Simulation summary

Within LDA, Heusler InCu2Lu (space group Fm-3m) is found to have a calculated electronic band gap of 0.00 eV. Ag3Mg2Li (space group P-3m1) was studied in LAK, where its calculated electronic band gap equals 0.00 eV. Within HSE06@PBE, AlBN2 (space group P3m1) (-0.75% uniaxial strain along [1-100]) is found to have a calculated electronic band gap of 5.51 eV. Within HSE06@PBE, ZnCd2S3 (space group I-4m2) is found to have a calculated electronic band gap of 2.31 eV. Within GW (G0W0 from PBE), BeTe (space group F-43m) (+2.25% biaxial strain in the (001) plane) is found to have a calculated electronic band gap of 2.50 eV. As measured, unstrained BeTe (F-43m) has a band gap of 2.8 eV. ordered AlP0.5Sb0.5 (space group P-4m2) (at 2 GPa) was studied in PBEsol, where its calculated electronic band gap equals 0.46 eV. Within HSE06, Al2GaN3 (space group P3m1) (-3% biaxial strain in the (0001) plane) is found to have a calculated electronic band gap of 4.07 eV. In the lab, Al2GaN3 (alloy, P63mc) shows a band gap of 4.87 eV (film, optical transmittance and reflectance). zinc-blende Si0.5Ge0.5 (space group F-43m) was studied in GW (G0W0 from PBE), where its calculated electronic band gap equals 1.03 eV. As measured, Si0.5Ge0.5 (alloy, amorphous) has an optical gap of 1.45 eV (film, hydrogenated a-Si,Ge:H, about 50 at.% Ge, glow discharge, Tauc plot). Within PBE, D022 tantalum trialuminide (space group I4/mmm) (at 9 GPa) is found to have a calculated electronic band gap of 0.00 eV. Experimentally, TaAl3 (I4/mmm) at ambient pressure has a band gap of 0 eV (metallic, no gap). boron nitride (space group Fmm2) (-1% biaxial strain in the (010) plane) was studied in GW (G0W0 from PBEsol), where its calculated electronic band gap equals 5.10 eV. As measured, unstrained BN (phase not stated) has a band gap of 6.4 eV (300 K, indirect). Within HSE06@PBE, cassiterite (tin(IV) oxide) (at 4 GPa) is found to have a calculated electronic band gap of 2.93 eV. Measurements on SnO2 (P42/mnm) at ambient pressure find a band gap of 3.5 eV (approximate). lutecium (space group P6_3/mmc) (-1% uniaxial strain along [0001]) was studied in PBE, where its calculated electronic band gap equals 0.00 eV. In the lab, unstrained Lu (P63/mmc) shows a band gap of 0 eV (a metal, no gap).